Simulation summary

We ran r2SCAN+rVV10 on C₁₂H₁₄ClN₃ (P1̄, #2) and found that its mean atomic volume is 9.2 Å³ per atom.

We ran r²SCAN on Y₄Fe₃IrSi₄ (P4̄m2, #115) and found that its mean atomic volume is 18.3 Å³ per atom.

When ThB4 (P4/mbm) is calculated with r²SCAN, the mean atomic volume is 10.9 Å³ per atom. As measured, it has a volume of 10.83 Å³/atom (diffraction).

We ran r2SCAN+U+rVV10 on CoSb₂F₈ (C2/m, #12) and found that its mean atomic volume is 16.6 Å³ per atom.

When Mg₃Rh₂In (Cmmm, #65) is calculated with r²SCAN, the mean atomic volume is 17.0 Å³ per atom.

We ran r2SCAN+rVV10 on Ba2MgPd4Bi3 (P-4m2) and found that its mean atomic volume is 25.2 Å³ per atom.

When Ba3Ta2O7 (Cmmm) is calculated with r2SCAN+rVV10, the mean atomic volume is 18.3 Å³ per atom.

When MoCoAs₂ (P6₃/mmc, #194) is calculated with r²SCAN, the mean atomic volume is 14.8 Å³ per atom.

We ran r²SCAN on CaZnAl (Pnma, #62) and found that its mean atomic volume is 21.4 Å³ per atom.

We ran r²SCAN on HfTi4In (Cmmm) and found that its mean atomic volume is 18.8 Å³ per atom.

We ran r²SCAN on La₂Pt₃Ga₄Al (P4̄m2, #115) and found that its mean atomic volume is 19.7 Å³ per atom.

When Ba2TiVS6 (P-3m1) is calculated with r²SCAN, the mean atomic volume is 22.6 Å³ per atom.

We ran r²SCAN on La₃Ir₂Si₄ (C2/m, #12) and found that its mean atomic volume is 22.0 Å³ per atom.

We ran r²SCAN on RuAuZn₂ (P4/mmm, #123) and found that its mean atomic volume is 14.4 Å³ per atom.

We ran r²SCAN on V6SnSb (Pm-3) and found that its mean atomic volume is 14.9 Å³ per atom.

When VF₃ (vanadium(III) fluoride) (C2/c, #15) is calculated with r2SCAN+U, the mean atomic volume is 12.6 Å³ per atom. Experiment gives VF3 (R-3c) a volume of 12.95 Å³/atom (diffraction).

When La₃DyO₆ (R3̄, #148) is calculated with r²SCAN, the mean atomic volume is 17.5 Å³ per atom.

When Hf₅In₂C₃ (R3̄m, #166) is calculated with r²SCAN, the mean atomic volume is 16.6 Å³ per atom.

We ran r²SCAN on Cu₁₂Zn₃Si (P4/mmm, #123) and found that its mean atomic volume is 11.8 Å³ per atom.

We ran r2SCAN+rVV10 on TeSe₂ (P2₁, #4) and found that its mean atomic volume is 31.1 Å³ per atom.

We ran r2SCAN+rVV10 on C₆H₈N₁₀ (P2₁/c, #14) and found that its mean atomic volume is 9.4 Å³ per atom. Measurements on it find a volume of 9.92 Å³/atom (100 K, diffraction).

When CuAu₅ (Cmmm, #65) is calculated with r²SCAN, the mean atomic volume is 16.6 Å³ per atom.

When ScPd₆Si₄ (P6̄m2, #187) is calculated with r²SCAN, the mean atomic volume is 14.9 Å³ per atom.

When Sc3ZrCo2 (Pmc21) is calculated with r²SCAN, the mean atomic volume is 18.2 Å³ per atom.